crystal; symmetry; case; theory; volume per atom [Å³/atom]; experimental value
BiNbTe4; Imma; -1% biaxial strain in the (010) plane; DFT (PBEsol); 32.3; -
CoCu5Sn6; P-3m1; -2% uniaxial strain along [1-100]; PET-OMat-S (machine-learned potential); 18.8; -
ZrWTi2C4; R-3m; -; DFT (PBEsol); 10.7; -
AlBN2; Amm2; under an applied pressure of 3 GPa; rev-vdW-DF2; 9.2; -
ordered In0.125Ga0.875N; P3m1; -; PET-MAD-S 1.6+D3(BJ) (machine-learned potential); 11.8; -
AuInSSe; I2_12_12_1; -; DFT (PBE); 26.6; -
Na2Zn2O3; P2_1/c; (100) plane strained biaxially by -1.2%; CHGNet 0.3.0 (machine-learned potential); 13.2; unstrained Na2Zn2O3 (P21/c): volume = 12.91 Å³/atom (diffraction)
VCr; Pm-3m; -; DFT (PBE); 12.4; -